Simulation summary

[DFT (r2SCAN)] FeB-type LaSi (Pnma): volume = 26 Å³ per atom; vs measured: volume = 25.16 Å³/atom (diffraction)
[r2SCAN+rVV10] SiC₂H₃F₃ (Pma2, no. 28): volume = 10 Å³ per atom